Simulation summary

We ran LDA on rhombohedral CdGaAsS [R3m] and found that its calculated Eg (direct) is 0.344 eV. When tetragonal CsLiCdS2 [I-4m2] is calculated with TM, the enthalpy of formation is -1.15 eV atom⁻¹. We ran LAK on WNbSi2 [P4mm] and found that its density of states within about 0.2 eV of the Fermi energy is 0.386 states/eV per atom and its Fermi velocity averaged over the Fermi surface is 4.447 10⁵ m/s. When hexagonal-diamond Ge (strained +3% in shear between [0001] and [11-20]) is calculated with Tersoff (force field) (remark: without LO-TO splitting), the maximum zone-center phonon frequency (no LO-TO splitting) is 336 cm^-1. In the lab, unstrained Ge (4-layer polytype, P63/mmc) shows a highest zone-centre phonon of 299 cm⁻¹ (powder, Raman). When rhombohedral HfZrCO [R3m] is calculated with SevenNet-0 (machine-learned potential), the lowest q = 0 optical phonon frequency ν_opt (minus sign if imaginary) is 121.3 cm^-1. When α-Pt2Si is calculated with LAK, the atomic volume is 15.9 Å³/atom. Measurements on Pt2Si (I4/mmm) find a volume of 15.49 Å³/atom (diffraction). When hexagonal VPdNi [P-6m2] is calculated with HSE06, the atomic volume is 12.7 Å³/atom. We ran r²SCAN on EuPo [Fm-3m] and found that its total magnetic moment per atom is 3.50 μ_B/atom. When Ti2Ru [P-3m1] is calculated with HSE06 (remark: without LO-TO splitting), the maximum zone-center phonon frequency (no LO-TO splitting) is 321 cm^-1. When trigonal CoPd2Al3 [P-3m1] is calculated with PET-OMAD-S (machine-learned potential), the bulk modulus K is 164 GPa. When orthorhombic VMoPt4 [Pmmm] is calculated with r²SCAN, the mass density is 17.38 g cm⁻³, the mean nearest-neighbor separation is 2.711 Å, the unit-cell edge length a is 2.736 Å, the lattice constant b is 3.898 Å, the c is 8.307 Å and the mean distance between the vanadium site and the 12 closest atoms is 2.740 Å. We ran MACE-MPA-0 (machine-learned potential) on B11 TiAg (remark: without LO-TO splitting) and found that its maximum zone-center phonon frequency (no LO-TO splitting) is 281 cm^-1.